| Formula | Space group | Theory | Volume [Å³/atom] | experimental value |
|---|---|---|---|---|
| InCuNiNb | F-43m | DFT (r2SCAN) | 15 | - |
| Zn3Au4Cu | I4/mmm | DFT (r2SCAN) | 15 | - |
| CdPbAg2Cl6 | R-3 | r2SCAN+rVV10 | 26 | - |
| Al9Si2O19B | Cm | DFT (r2SCAN) | 11 | - |
| Hg2PuF8 | I-4 | r2SCAN+U | 15 | - |
| Rb4LiNp3O12 | Im-3m | DFT (r2SCAN) | 16 | - |
| BiSn2Sc6Te3 | C2/m | r2SCAN+rVV10 | 26 | - |
| UAgAc2S6 | R3 | r2SCAN+rVV10 | 26 | - |
| Au3RhBa8 | C222 | DFT (r2SCAN) | 48 | - |
| Mn2CuAl | P4mm | DFT (r2SCAN) | 13 | - |
| GaCoLi2F8 | Cmmm | r2SCAN+U | 10 | - |
| CoNi | I41/amd | DFT (r2SCAN) | 11 | - |
| UGd2O6 | Immm | DFT (r2SCAN) | 13 | - |
| CaSrSbF2 | I4mm | DFT (r2SCAN) | 21 | - |
| CoIr2 | Cmcm | DFT (r2SCAN) | 13 | - |
| NpP2ClO8 | C2/m | DFT (r2SCAN) | 17 | - |
| Hf3ScN2 | P-3m1 | DFT (r2SCAN) | 16 | - |
| RuCoCrGe | F-43m | DFT (r2SCAN) | 13 | - |
| FeSr2GeN | P21/m | DFT (r2SCAN) | 23 | - |
| NaCrPuO6 | C2/c | r2SCAN+U | 15 | - |
| Mn5KS8 | P-1 | DFT (r2SCAN) | 20 | - |
| ZnCuSe2 | P3m1 | DFT (r2SCAN) | 21 | - |
| CdLiNaBr4 | Imma | r2SCAN+rVV10 | 27 | - |
| W3RuIr2 | P4/mmm | DFT (r2SCAN) | 15 | - |
| NpK3O2F5 | I41/a | r2SCAN+U | 17 | volume 17.12 Å³/atom (diffraction) |
| Zn3AgF8 | Cm | DFT (r2SCAN) | 13 | - |
| Mn3Ni20P6 | Fm-3m | DFT (r2SCAN) | 11 | - |
| Tl2UO2S2 | C2/m | r2SCAN+rVV10 | 23 | - |
| CuHPO4 (copper hydrogen phosphate) | R-3 | r2SCAN+U | 12 | volume 11.81 Å³/atom (183 K, diffraction) |
| Pd7La3Sb4 | C2/m | DFT (r2SCAN) | 21 | - |
| Pb2Ba3TeO9 | P-1 | DFT (r2SCAN) | 16 | - |
| Ba5As2O2 | Ima2 | r2SCAN+rVV10 | 32 | - |